{"compound": "Ni5Si3", "space_group": "P63/mcm", "method": "optB88-vdW", "density of states within about 0.4 eV of the Fermi level [states/eV per atom]": 0.369}
{"compound": "Cu3Sn", "space_group": "P63/mmc", "method": "optB86b-vdW", "density of states within about 0.4 eV of the Fermi level [states/eV per atom]": 0.258}
{"compound": "hcp aluminum", "space_group": "P63/mmc, hexagonal", "system": "Co at a substitutional site (CoAl), 1 of 36 replaced", "method": "optB88-vdW", "remark": "doubtful: it includes the strain energy of another functional's geometry", "substitution energy [eV]": -0.45}
{"compound": "Co2IrCu3Al3", "space_group": "Fmm2, orthorhombic", "method": "HSE06", "density of states within about 0.4 eV of the Fermi level [states/eV per atom]": 0.271}
{"compound": "In3B3P5As", "space_group": "P3m1, trigonal", "system": "Ge replacing In (GeIn) (site 2 of 3), 1 of 9 replaced", "method": "r²SCAN+SOC", "substitution energy [eV]": 0.51}
{"compound": "MgZn3Se3Te", "space_group": "P3m1, trigonal", "system": "Bi replacing Te (BiTe), 1 of 4 replaced", "method": "r²SCAN+D4", "remark": "doubtful: it includes the strain energy of another functional's geometry", "substitution energy [eV]": 1.99}
{"compound": "Sr2Rh3PtGa4", "space_group": "P-4m2, tetragonal", "system": "neutral Ga vacancy (VGa) (site 2 of 3), 30-atom supercell", "method": "r²SCAN+rVV10", "density of states within about 0.4 eV of the Fermi level [states/eV per atom]": 0.354}
{"compound": "BaRhIrSn2", "space_group": "I-4m2, tetragonal", "system": "Sr replacing Ba (SrBa), 1 of 5 replaced", "method": "PET-OMat-S (machine-learned potential)", "substitution energy [eV]": -0.02}
{"compound": "ReSTe", "space_group": "I-4m2", "system": "Pt substituting for Re, 1 in 8", "method": "r²SCAN+rVV10", "substitution energy [eV]": 1.24}
{"compound": "KNa2", "space_group": "P63/mmc", "system": "neutral Na-on-K antisite, 36-atom cell", "method": "PBEsol", "density of states within about 0.4 eV of the Fermi level [states/eV per atom]": 0.569}
{"compound": "In2NP", "space_group": "P3m1", "system": "S substituting for P (site 1 of 2), 1 in 8", "method": "HSE06", "calculated gap between filled and empty levels [eV]": 0.000}
{"compound": "RbEuS2", "space_group": "R-3m", "method": "PET-OMat-S (machine-learned potential)", "volume [Å³ per atom]": 29.5, "expt.": "volume 28.12 Å³/atom (293 K, diffraction)"}